vdW-DF-cx run on SrMg2CO (11-20) in P3m1, 5.6 Å thick film finished: work function φ = 2.36 eV
PBE run on TaW (010) in Cmmm, 9.3 Å thick film finished: average nearest-neighbor distance ⟨d_NN⟩ = 2.747 Å, geometric slab thickness excluding atomic radii = 6.972 Å, closest atom–atom distance = 2.701 Å
PBE run on TiNbO4 in Cmmm (remark: doubtful) finished: average DOS within approximately ±0.4 eV of the Fermi level = 0.493 states/eV per atom
r²SCAN run on Sc6CdIn in P-6m2, neutral interstitial Cd (Cd_i), periodic cell with 24 atoms finished: average DOS within approximately ±0.4 eV of the Fermi level = 1.099 states/eV per atom
PBE run on Hf2CN in P4/mmm finished: lattice constant a = 3.248 Å, lattice constant c = 4.586 Å
PBE run on CdHgTe2 in R3m, (11-20) surface, 4.7 Å film finished: specific surface energy = 0.12 J/m2
PET-OMAD-S (machine-learned potential) run on ScNbSi2 in Pmc2_1 finished: polycrystalline shear modulus in the Voigt-Reuss-Hill approximation = 87.73 GPa, VRH Young's modulus = 217.1 GPa
MACE-MPA-0 (machine-learned potential) run on Al4BiAs2Sb (11-20) in R3m, 10.7 Å thick film finished: specific surface energy = 0.46 J/m2
LDA run on InBr in Cmcm, two-dimensional crystal, 3 monolayers finished: VBM depth below vacuum = 4.76 eV
vdW-DF-C09 run on NiTiTa2O8 in Imm2, substitutional Hf impurity at the Ta site (Hf_Ta) (site 2 of 2), 1 in every 6 substituted finished: total magnetization of the cell = 5.076 μ_B, highest spin moment of any atom = 1.531 μ_B
PBE+D3(BJ) run on ilmenite ZnSnO3 (0001), 4.8 Å thick film finished: EA = 4.51 eV
LDA run on ordered W0.5Mo0.5Se2 in Pmmn, two-dimensional crystal, 1 monolayer finished: EA = 4.03 eV
PBE+U run on zincite (ZnO), (10-10) face, 11.2 Å thick film finished: VBM depth below vacuum = 6.18 eV [expt.: ionisation energy 7.82 eV ((10-10) face)]
PBEsol run on Sr2HfZrO6 in I4/m, (100) surface, 8.6 Å film finished: specific surface energy = 1.28 J/m2
optB88-vdW run on ordered Mg0.75Zn0.25SiN2 in P1 finished: directional harmonic mean hole mass ⟨1/m_h*⟩⁻¹ = 1.194 mₑ
PBE run on ordered In0.5GaAl0.5O3 in R3, substitutional Ti impurity at the In site (Ti_In), 1 in every 4 substituted finished: calculated widest gap in the density of states around E_F = 2.998 eV, calculated occupied-unoccupied gap = 0.000 eV
PBEsol run on B20 RuSi finished: lattice constant a = 4.688 Å, calculated density = 8.325 g/cm³, average nearest-neighbor distance ⟨d_NN⟩ = 2.378 Å, closest atom–atom distance = 2.378 Å [expt.: a = 4.706 Å, density 8.25 g/cm³ (FeSi type)]
MACE-MPA-0 (machine-learned potential) run on HfSn3O8 in P2/m, neutral Hf on the Sn site (Hf_Sn) (site 2 of 2), 24-atom cell, chemical potentials of the pure elements finished: ΔE_f = -5.41 eV
LDA run on CaMn2PAs in P3m1 finished: mean atomic volume = 16.4 Å³/atom
PBEsol run on 3C-Ag (001), 16.0 Å thick film finished: calculated band gap E_g = 0.00 eV [expt.: bulk Ag (Fm-3m): band gap 0 eV (a metal, no gap)]
PET-OMat-S (machine-learned potential) run on Ga2AlP2As (010) in Imm2, 5.9 Å thick film finished: specific surface energy = 0.77 J/m2
HSE06 run on Al2B2N2AsP in Pmm2 (remark: doubtful: it includes the strain energy of another functional's geometry) finished: ΔH_mix relative to AlBNAs (P-6m2) and AlBNP (P-6m2) = -4.177 meV/atom
r²SCAN run on K5Ba2Sb3, (100) film, about 9 Å thick (on the ordered crystal's own axes) finished: calculated band gap E_g = 0.00 eV
PET-OMat-S (machine-learned potential) run on SnSTe in P3m1, Bi substituting for Te (site 2 of 2), 1 in 8 (remark: doubtful: it includes the strain energy of another functional's geometry) finished: substitution energy E_sub = -0.36 eV